crystal; symmetry; case; observed; theory; remark; result
CdCo; P-6m2, hexagonal; on the lattice of CoZn; -; DFT-PBEsol; -; "average nearest-neighbor distance 2.531 Å; average of the 12 shortest interatomic distances from the Cd site 2.545 Å"
Cu2MnGaTe4; I-4; -1.6% biaxial strain in the (001) plane; -; PET-OMat-S (machine-learned potential); -; mean atomic volume 27.6 Å³ per atom
Ga4PAs3; Amm2, orthorhombic; +1.2% uniaxial strain along [100]; Ga4PAs3 (alloy, F-43m): band gap 1.72 eV (film, photoluminescence); HSE06@PBE; -; theoretical direct band gap 1.100 eV
Pb2SSe; -; 2D sheet, +0.5% biaxial strain in its plane; -; DFT-PBE; doubtful; conduction band minimum below the vacuum level 3.02 eV
PdNi3Si4; Pm; -0.75% biaxial strain in the (001) plane; -; DFT-PBEsol; -; "DOS near E_F (about ±0.2 eV) 0.267 states/eV per atom; E_strain 1.458 meV/atom; mean biaxial stress (tension positive) -2.323 GPa"
Zr2AlN; P63/mmc; +1% biaxial strain in the (0001) plane; -; PET-MAD-S 1.6 (machine-learned potential); -; mean atomic volume 16.7 Å³ per atom
zincblende MgS; -; -; -; WC; doubtful: it includes the strain energy of another functional's geometry; energy relative to the rock-salt phase 80.74 meV/atom
TiZrPb2O6; Imm2, orthorhombic; +4.5% shear strain between [010] and [001]; -; HSEsol; -; theoretical energy gap 3.90 eV
VSnS4; P3m1; -2.25% biaxial strain in the (0001) plane, other dimensions held; -; PBE+D3(BJ); -; "average nearest-neighbor distance 2.448 Å; shortest S nearest-neighbour distance 2.384 Å; longest S bond length in the first coordination shell 2.512 Å"
HfGeSi2O8; I-4m2, tetragonal; -1% biaxial strain in the (110) plane; -; DFT-PBEsol; -; theoretical energy gap 1.73 eV
SiC; P3m1, trigonal; -; -; PBE+D3(BJ); doubtful: it includes the strain energy of another functional's geometry; total energy with respect to the P63mc structure 1.04 meV/atom
Ge2Bi2Te5; Cm, monoclinic; -; -; DFT-PBE; -; mean atomic volume 33.5 Å³ per atom